Simulation summary

Compound	Space group	System	Functional	Remark	Result	expt.
Ba₃WO₆	P2₁/c	-	r²SCANh	-	calculated bandgap 4.1 eV	-
Sr₄GeSe₂	I4̄2d	-	r²SCAN	-	compression modulus 24 GPa	-
Li₂MgSnSe₄	P2₁	-	r²SCAN+rVV10	-	elastic shear modulus 13 GPa; elastic modulus 36 GPa	-
La2Pt2In	P4/mbm	-	r²SCAN+rVV10	-	density 10.65 g/cc; formation energy with respect to competing phases 13 meV atom⁻¹; cohesive energy 5.81 eV/atom; density of states at the Fermi level 0.59 per eV per atom	-
Zn₄GeS₆(101) surface	Cc	-	r²SCAN	-	surface energy σ 0.3 J/m²	-
CrB-type ScSi	Cmcm	(010) surface	r²SCAN	on (010), with the saddle 0.26 eV below the gas	r2SCAN activation energy for H₂O dissociation from the gas phase 0.00 eV	-
ordered Mg₀.₂₅Zn₀.₇₅O	Pmc2₁	-	r²SCAN+rVV10	-	formation energy -2.0 eV/atom	-
HfNi₂Si₂	I4/mmm	-	r²SCAN	-	formation energy -0.8 eV/atom	-
MoPt2-type VPt₂(010) surface	-	-	r²SCAN	-	surface energy σ 2.2 J/m²	-
ZnAlAsS	Pmn2₁	-	r²SCAN	-	average volume per atom 21 A^3/atom	-
1T-SiTe₂	-	-	r²SCAN+D4	-	compression modulus 31 GPa	-
CaH₄P₂O₈	P1̄	-	r²SCAN	-	density 2.59 g/cc; formation energy with respect to competing phases -1 meV atom⁻¹; cohesive energy 4.81 eV/atom	density 2.546 g/cm³ (triclinic, 289 K)
SbO(PO₄)	C2/c	-	DD-RSH-CAM with spin-orbit coupling	-	calculated bandgap 7.3 eV	-
Ti2MnFe	Fm-3m	(311) surface	r²SCAN	-	surface energy σ 2.1 J/m²	-
TaCo₂Zn	Fm3̄m	-	r²SCAN	-	elastic shear modulus 107 GPa; elastic modulus 272 GPa	-
TaPt₅Si	P4/mmm	-	r²SCAN	-	average volume per atom 16 A^3/atom	-
Sr₃MgHfSi₃O₁₂	Ia3̄	-	r²SCAN	-	density 5.01 g/cc; formation energy with respect to competing phases 43 meV atom⁻¹; cohesive energy 6.37 eV/atom	-
CdBeSe2	Pna21	-	r²SCAN+rVV10	-	average volume per atom 22 A^3/atom	-
Rb2ClF·2H2O	Pmm2	-	r²SCAN	-	average volume per atom 17 A^3/atom	-
ScFe2Sn	I4/mmm	-	r²SCAN	-	average volume per atom 16 A^3/atom	-
SrIr₂P₂	P3₂21	-	r²SCAN+rVV10	-	formation energy -1.0 eV/atom	-
AcNi₂As₂(100) surface	Pnma	ISPIN = 1	r²SCAN	-	work function Φ 4.4 eV	-
NaBiF₆	R3̄	-	HSEsol	-	calculated direct band gap 5.75 eV; calculated SOC-corrected band gap 5.78 eV; density 4.06 g/cc; formation energy with respect to competing phases -95 meV atom⁻¹	-
CsTa14Si14N35	P-6	-	r²SCAN	-	mean specific surface energy of the Wulff polyhedron 0.33 J/m²; percentage area of the main crystallographic form in the equilibrium habit 90 %; flatness of the equilibrium crystal habit 16.71; elongation of the equilibrium crystal habit 1; degree of sphericity of the equilibrium crystal habit 0.33	-
α-NaVO3	C2/c	-	r²SCAN	-	formation energy -2.5 eV/atom	formation enthalpy -1148 kJ/mol (298 K, Barin's thermochemical tables)
Mn3Al2Bi	P4/nmm	-	r²SCAN	-	formation energy -0.1 eV/atom	-
Li2W5S12	P2	-	r²SCAN+rVV10	-	compression modulus 34 GPa	-
LiMoN₂	R3m	-	r²SCAN	-	average volume per atom 10 A^3/atom	-
BaLaNi₄In₄(100) surface	P2/m	-	RPBE	relaxed again to a volume 10% larger than its try's	DFT-RPBE adsorption energy E_ads of C 2.53 eV; DFT-RPBE adsorption energy E_ads of O -0.16 eV; RPBE adsorption energy of C relative to that of O 2.69 eV	-
RhCuGa2	Cmme	(221) surface	r²SCAN+rVV10	-	surface energy σ 1.7 J/m²	-
La₃Cu₃Sn₂Se₂(301) surface	I2₁3	-	r²SCAN	may be polar	surface energy σ 0.9 J/m²	-
Na₂Ca₉Sn₃O₄(010) surface	Cmmm	-	r²SCAN	on (010), N next to Ca, H to Ca, Na and O	NH₃ dissociation barrier relative to the adsorbed molecule at the r2SCAN level 0.11 eV; DFT-r2SCAN transition-state energy for bond cleavage in NH₃ -0.66 eV	-